Task: estimate the GGA-PBEsol result for the (11-20) surface of BaSrAg2Zn2 (space group P-3m1) (4.6 Å film) (remark: doubtful).
Answer: DOS within ~0.2 eV of E$_F$ 0.547 states/eV per atom

Task: estimate the r2SCAN+SOC result for IrCuAl$_2$ intermetallic (space group Fm-3m).
Answer: DOS within ~0.4 eV of E$_F$ 0.358 states/eV per atom

Q: What does GGA-PBEsol give for the (001) surface of LuNbO4 (space group C2/m) (13.5 Å film)?
A: The ionization energy is 7.41 eV.

Q: What does PET-OMat-S (machine-learned potential) give for ordered Hg$_{0.25}$Mg$_{0.75}$Te (space group Cm)?
A: The volume per atom is 35.1 Å³ per atom.

Q: What does HSE12 give for the (1 0 0) surface plane of strontium lanthanum gallium oxide SrLaGaO$_4$ (space group I4mm) (3.8 Å slab)?
A: The computed minimum vertical band gap is 4.612 eV.

Task: estimate the PET-OMat-S (machine-learned potential) result for tellurium on the arsenic site (Te$_{\mathrm{As}}$) (next to 1 Al and 3 Ga) in Al$_2$As$_3$Ga$_3$Sb$_2$ (space group Cm) (substituted fraction x = 1/9).
Answer: energy of substitution 0.26 eV

Task: estimate the HISS result for GeSi$_9$Sn$_2$ (space group P3m1).
Answer: DOS within ~0.4 eV of E$_F$ 0.041 states/eV per atom

Task: estimate the evGW0@r2SCAN result for trirutile-type Bi$_2$MgO$_6$.
Answer: computed minimum vertical band gap 1.189 eV
In the lab, Bi2MgO6 (P42/mnm) shows a band gap of 1.66 eV (trirutile, powder, UV-Vis diffuse reflectance).

Task: estimate the HSE12s result for the (1 0 0) surface plane of Sc$_3$Pd$_7$ intermetallic (space group C2/m) (21.1 Å slab).
Answer: DOS within ~0.2 eV of E$_F$ 0.283 states/eV per atom

Q: What does GGA-PBEsol give for As$_2$SSc$_6$ (space group C2/m)?
A: The E$_f$ is -1.15 eV per atom.

Q: What does TASK give for the (1 0 0) surface plane of magnesium lanthanum palladium silicide MgLaPdSi$_2$ (space group I-4m2) (12.5 Å slab) (remark: doubtful)?
A: The DOS within ~0.2 eV of E$_F$ is 0.279 states/eV per atom.

Task: estimate the r2SCAN+rVV10 result for Mn incorporated on the Ru sublattice in Ba2LaRuO6 (space group P-1, no. 2) (on 1 of 4 sublattice sites) (remark: not the ground state; doubtful: it includes the strain energy of another functional's geometry).
Answer: energy of substitution -1.29 eV

Q: What does DFT-LDA give for the (100) surface of LaNiCuSi2 (space group P4/nmm) (4.1 Å film) (remark: doubtful: it includes the strain energy of another functional's geometry)?
A: The γ$_{surf}$ is 1.57 J/m^2.

Q: What does HSE give for chlorine on the bromine site (Cl$_{\mathrm{Br}}$) in a sheet of Br$_2$S$_2$Zr (dopant: Cl, 3.57%) (remark: doubtful: the result may have an error that comes from the set-up or the analysis)?
A: The ionization energy is 6.83 eV.

Task: estimate the r²SCAN result for Ca2MgMoO6 (space group Fm-3m).
Answer: bulk elastic modulus 152 GPa

Task: estimate the N12 result for a neutral Y vacancy (site 2 of 3) in LaY5As6 (space group C2/m) (36-atom cell, from the pure elements) (remark: doubtful: it includes the strain energy of another functional's geometry).
Answer: E$_f$ 6.06 eV

Q: What does GGA-PBEsol give for the (0001) surface plane of platinum telluride Pt$_2$Te (space group P6$_3$/mmc) (13.0 Å slab)?
A: The work function Φ is 5.06 eV.

Task: estimate the TASK result for Be2CuGaS4 (space group I-42m).
Answer: orientationally averaged effective hole mass (harmonic average) 0.714 m_0

Task: estimate the PBEsol0 result for S substituting for O (3-fold site) in Y2ScAlO6 (space group C2/m) (1 in 36).
Answer: computed widest band gap in the vicinity of the Fermi level 6.109 eV and computed energy gap between occupied and unoccupied states 6.109 eV

Task: estimate the GGA-PBEsol result for Ta$_2$MoAl$_8$Ni intermetallic (space group P3m1).
Answer: volume per atom 14.8 Å³ per atom

Task: estimate the r2SCAN+rVV10 result for Br substituting for F in K2TlGaF6 (space group R-3) (1 in 18).
Answer: energy of substitution 2.15 eV

Q: What does PET-MAD-S 1.6 (machine-learned potential) give for ordered InTe$_{0.5}$S$_{0.5}$ (space group Ima2)?
A: The E$_f$ is -0.47 eV per atom.

Task: estimate the HSE result for MgCuAs (space group P3m1) (remark: doubtful: it includes the strain energy of another functional's geometry).
Answer: E$_f$ -0.42 eV per atom

Q: What does GGA-PBEsol give for the (0 1 0) surface plane of palladium telluride Pd$_4$Te (space group Fdd2) (6.6 Å slab)?
A: The DOS within ~0.2 eV of E$_F$ is 0.789 states/eV per atom.

Task: estimate the HSEsol result for tellurium on the bromine site (Te$_{\mathrm{Br}}$) in a sheet of Br$_2$FY (substituted fraction x = 1/18).
Answer: electron affinity (EA) 5.21 eV

Q: What does AM05 give for neutral interstitial scandium (Sc$_{\mathrm{i}}$) in yttrium scandium aluminum nitride Y$_6$ScAlN$_8$ (space group P2/m) (32-atom supercell, referenced to the pure elements) (remark: doubtful: it includes the strain energy of another functional's geometry)?
A: The E$_f$ is -0.06 eV.

Q: What does GGA-PBEsol give for indium on the zinc site (In$_{\mathrm{Zn}}$) (5-fold site) in SrRh$_2$Zn$_2$ intermetallic (space group Fmmm) (substituted fraction x = 1/12)?
A: The DOS within ~0.4 eV of E$_F$ is 0.602 states/eV per atom.

Q: What does PBEsol+DMFT give for the niobium telluride Nb$_3$Te$_2$ (space group Fmmm)?
A: The long-time d-shell moment in the paramagnet (maximum over sites) is 0.078 μ_B, the maximum short-time (τ = 0) d-shell moment is 1.747 μ_B and the quasiparticle mass renormalisation is 1.098.

Task: estimate the WC result for a (110) slab of Sr$_3$MgIn$_2$ intermetallic (≈9 Å thick, In → Sn substitution at the outermost In sites).
Answer: work function Φ 2.51 eV

Task: estimate the HSE result for the (10-10) surface of Y2Fe3Si (space group P63/mmc) (13.2 Å film) (remark: doubtful: the result may have an error that comes from the set-up or the analysis).
Answer: largest local spin magnetic moment μ$_{spin}$ 2.942 μ_B

Task: estimate the GGA-PBEsol result for CoIn8 (space group P31m).
Answer: DOS within ~0.4 eV of E$_F$ 0.495 states/eV per atom

Task: estimate the r²SCAN result for the (1 0 0) surface plane of MgIrZn$_2$ intermetallic (space group I4/mmm) (3.8 Å slab).
Answer: γ$_{surf}$ 1.19 J/m^2